First-principles data

wurtzite cadmium selenide, +3% [0001] uniaxial strain by DFT (PBE) → theoretical energy gap 0.56 eV; vs experimental value: unstrained CdSe (P63mc): band gap 1.74 eV (300 K)
NbCo2 (P6422), at 4.5 GPa by DFT (PBE) → cell volume per atom 12.7 Å³ per atom; vs experimental value: NbCo2 (Fd-3m) at ambient pressure: volume 12.95 Å³/atom (diffraction)
Al2PN (P-4m2) by DFT (PBE) (remark: doubtful: differences from other cells or methods may come from unequal k-meshes, smearings or other settings) → incompressibility 118 GPa
V2CO (R-3m), (0001) biaxial strain, ε = +1% by MACE-MPA-0 (machine-learned potential) → cell volume per atom 10.9 Å³ per atom